First-principles data

Q: What does HSE06 give for wurtzite indium mononitride (remark: the highest polar mode's)?
A: The ωTO(Γ) is 475 cm⁻¹.
Experimentally, it has a zone-centre TO phonon of 447 cm⁻¹ (wurtzite, 300 K, A1, Raman scattering).

Q: What does PBEsol, harmonic, on the crystal relaxed again in that give for alpha-molybdic anhydride in Pnma (remark: relaxed again to an a axis 13% longer than its ground state's)?
A: The top Γ-point phonon frequency ν_max with the long-range dipole-dipole (LO-TO) correction is 1039 cm⁻¹.

Task: estimate the r²SCAN, Reuss's bound at 300 K result for α-NiS in P63/mmc.
Answer: B0 108 GPa
Experiment gives it a bulk modulus of 156 GPa (NiAs type, isothermal, powder XRD).

Q: What does optB88-vdW give for L12 Rh3Th?
A: The magnetic moment is 0.0 μB per atom.

Q: What does PBEsol give for L12 Rh3Nb?
A: The elastic tensor component C33 is 448 GPa, the elastic tensor component C44 is 203 GPa and the elastic tensor component C66 is 203 GPa.

Q: What does r2SCAN give for sodium iodide in Fm-3m (structure relaxed with r2SCAN+D4) (remark: of the electrons alone, at long wavelengths)?
A: The n is 1.78 and the birefringence δ is 0.000.
In the lab, it shows a refractive index of 1.775 (Tl-activated).

Task: estimate the r2SCAN result for RbTi2(PO4)3 in R-3c.
Answer: formation energy -2.8 eV atom⁻¹

Q: What does HSE06 give for triclinic thallium antimony disulfide?
A: The average volume per atom is 29 Å3/atom.
In the lab, TlSbS2 (P-1) shows a volume of 26.66 Å³/atom (diffraction).

Task: estimate the MS2 result for L12 Pd3La in Pm-3m.
Answer: cell length a 4.160 Å
Experimentally, it has a = 4.233 Å (ordered Cu3Au type).

Task: estimate the HSE06 result for Ba5B3O9F in Pnma.
Answer: calculated minimum direct band gap 5.60 eV
When Ba5B3O9F (Pnma) is measured, the optical gap is 5.3 eV (orthorhombic, Sr5(BO3)3F type, single crystal, 300 K, optical absorption).

Q: What does optB86b-vdW give for fluorite cadmium difluoride in Fm-3m?
A: The B0 is 105 GPa.
Measurements on it find a bulk modulus of 105.4 GPa (adiabatic).

Task: estimate the HSEsol result for the Lu-Co compound LuCo3 in R-3m.
Answer: spin moment at the Lu site 0.32 μB and spin moment at the Co site 2.00 μB

Task: estimate the r²SCAN+rVV10 result for Cd4P2I3 in Pbca.
Answer: formation energy -0.4 eV atom⁻¹

Task: estimate the DD-r²SCANH with spin-orbit coupling result for InSb2Se4Br in C2/m (after r2SCAN+rVV10 structural relaxation).
Answer: calculated electronic band gap 1.6 eV
In the lab, InSb2Se4Br (C2/m) shows a band gap of 1.35 eV (UV-vis diffuse reflectance).

Task: estimate the vdW-DF3-opt2 result for hP12-tungsten diboride.
Answer: polycrystalline shear modulus G 224 GPa, isotropic modulus of elasticity E 547 GPa, isotropic Poisson's ratio 0.222, elastic tensor component C11 600 GPa, elastic tensor component C12 150 GPa and elastic tensor component C13 196 GPa

Q: What does RPBE give for β-Ti3Au in Pm-3n?
A: The spin moment at the Ti site is 0.00 μB.

Q: What does HISS give for chalcopyrite CdSiAs2 in I-42d (on the r2SCAN structure)?
A: The calculated minimum direct band gap is 1.82 eV.
When CdSiAs2 (I-42d) is measured, the band gap is 1.6 eV.

Q: What does r²SCAN0 give for iridium(IV) selenide in Pnma (geometry optimized with r2SCAN)?
A: The calculated electronic band gap is 1.4 eV.
Measurements on it find a band gap of 1.0 eV (powder, 300 K, optical absorption).

Q: What does r²SCAN+rVV10, corrected for spin-orbit coupling give for caesium bismuth telluride in C2/m?
A: The formation energy is -0.4 eV atom⁻¹.

Task: estimate the r2SCAN result for AlB2-type yttrium diboride.
Answer: formation energy -0.6 eV atom⁻¹

Task: estimate the HSE06+D3 result for kosmochlor (CrNaSi2O6).
Answer: magnetic moment 0.3 μB per atom

Q: What does PBE give for LaVO4 in P21/c?
A: The cell length a is 6.761 Å, the lattice parameter b is 7.343 Å, the unit cell dimension c is 8.454 Å and the unit-cell angle β is 125.49 deg.
As measured, it has b = 7.283 Å (powder XRD at ambient pressure, on the paper's own axes).

Q: What does r²SCAN+D4 give for CdEuGeSe4 in Ama2?
A: The spin moment at the Eu site is 6.86 μB.

Q: What does r²SCANh give for kesterite Cu2ZnGeS4 in I-4 (on the r2SCAN structure)?
A: The calculated minimum direct band gap is 1.71 eV.
When it is measured, the band gap is 2.11 eV (10 K, optical transmission).